Q: What does r2SCAN+rVV10 give for LuAuSe2 (space group P21/c)?
A: The V/N is 24.4 Å^3/atom.

Task: estimate the r2SCAN meta-GGA result for monoclinic Cd1 Cl4 O2 Y2 (space group P2_1/m, monoclinic).
Answer: V/N 22.2 Å^3/atom

Task: estimate the r2SCAN+rVV10 result for triclinic Br3 H1 (space group P-1, triclinic).
Answer: V/N 26.5 Å^3/atom

Q: What does r2SCAN meta-GGA give for rhombohedral At6 Ba1 Th1 (space group R-3, rhombohedral)?
A: The V/N is 53.8 Å^3/atom.

Task: estimate the r2SCAN meta-GGA result for tetragonal Co3 Se2 (space group P4_2/nnm, tetragonal).
Answer: V/N 16.3 Å^3/atom

Task: estimate the DFT (PBE) result for wolframite-type NiWO4.
Answer: V/N 10.8 Å^3/atom
In the lab, NiWO4 (P2/c) shows a volume of 10.65 Å³/atom (diffraction).

Q: What does DFT (PBE) give for CsFeO2 (space group I-42d)?
A: The V/N is 18.7 Å^3/atom.

Q: What does DFT (PBE) give for O3-NaCoO2 (space group R-3m, rhombohedral)?
A: The V/N is 9.6 Å^3/atom.

Q: What does r2SCAN meta-GGA give for orthorhombic Ba1 O4 Si1 Sr1 (space group Cmc2_1, orthorhombic)?
A: The V/N is 15.5 Å^3/atom.

Task: estimate the r2SCAN meta-GGA result for tetragonal H1 La1 Mo1 N2 (space group P4/mmm, tetragonal).
Answer: V/N 12.0 Å^3/atom

Q: What does rev-vdW-DF2 give for rhombohedral Ge1 I6 Pt1 (space group R-3, rhombohedral)?
A: The V/N is 34.1 Å^3/atom.

Q: What does r2SCAN meta-GGA give for orthorhombic Fe4 Ge4 Zr3 (space group Immm, orthorhombic)?
A: The V/N is 15.7 Å^3/atom.

Q: What does r2SCAN+D4 give for orthorhombic C3 Cl4 S2 (space group Cmcm, orthorhombic)?
A: The V/N is 22.6 Å^3/atom.

Q: What does r2SCAN meta-GGA give for orthorhombic Fe1 Li1 O4 V1 (space group Cmcm, orthorhombic)?
A: The V/N is 10.8 Å^3/atom.

Q: What does r2SCAN+rVV10 give for tetragonal Cd1 Si1 Te4 Tl2 (space group I-42m, tetragonal)?
A: The V/N is 31.5 Å^3/atom.

Q: What does r2SCAN meta-GGA give for orthorhombic Be1 Li1 O4 P1 (space group I2_12_12_1, orthorhombic)?
A: The V/N is 8.8 Å^3/atom.

Q: What does r2SCAN meta-GGA give for cubic Ba2 Ni1 O6 Sn1 (space group Fm-3m, cubic)?
A: The V/N is 12.9 Å^3/atom.

Task: estimate the r2SCAN+rVV10 result for monoclinic Ba(OH)2·2H2O (space group Pm, monoclinic).
Answer: V/N 9.2 Å^3/atom

Q: What does DFT (PBE) give for rhombohedral Ho3 O6 Sc1 (space group R-3, rhombohedral)?
A: The V/N is 14.1 Å^3/atom.

Task: estimate the r2SCAN meta-GGA result for tetragonal N3 Na1 Sr2 Zn2 (space group I4/mmm, tetragonal).
Answer: V/N 16.1 Å^3/atom

Task: estimate the r2SCAN meta-GGA result for tetragonal Ac1 Al2 Si2 (space group P4/nmm, tetragonal).
Answer: V/N 21.2 Å^3/atom

Task: estimate the r2SCAN meta-GGA result for monoclinic Al5 Tc2 (space group C2/m, monoclinic).
Answer: V/N 14.4 Å^3/atom

Task: estimate the DFT (PBE) result for tetragonal N3 W2 (space group I4/mmm, tetragonal).
Answer: V/N 11.2 Å^3/atom

Task: estimate the DFT (PBE) result for orthorhombic Cl3 K1 Yb1 (space group Pnma, orthorhombic).
Answer: V/N 29.8 Å^3/atom

Task: estimate the DFT (PBE) result for rhombohedral O3 Pt2 Rb1 (space group R-3m, rhombohedral).
Answer: V/N 18.9 Å^3/atom

Q: What does r2SCAN meta-GGA give for FeO2 (space group I-42d)?
A: The V/N is 14.8 Å^3/atom.
Experimentally, FeO2 (P1) has a volume of 14.21 Å³/atom (diffraction).

Task: estimate the r2SCAN+rVV10 result for triclinic Na2 Nb4 O19 Se4 (space group P-1, triclinic).
Answer: V/N 14.2 Å^3/atom

Task: estimate the r2SCAN+U+rVV10 result for monoclinic H1 O4 V2 (space group Pm, monoclinic).
Answer: V/N 8.9 Å^3/atom

Task: estimate the r2SCAN+rVV10 result for orthorhombic Ba1 Cd1 Sb2 (space group Imm2, orthorhombic).
Answer: V/N 32.0 Å^3/atom

Task: estimate the r2SCAN meta-GGA result for monoclinic Ta5 Zn18 (space group C2/m, monoclinic).
Answer: V/N 15.2 Å^3/atom

Task: estimate the r2SCAN meta-GGA result for Li2GeAs (space group R-3m).
Answer: V/N 18.6 Å^3/atom

Task: estimate the r2SCAN meta-GGA result for tetragonal Ba2 Cu3 Gd1 O6 (space group P4/mmm, tetragonal).
Answer: V/N 14.8 Å^3/atom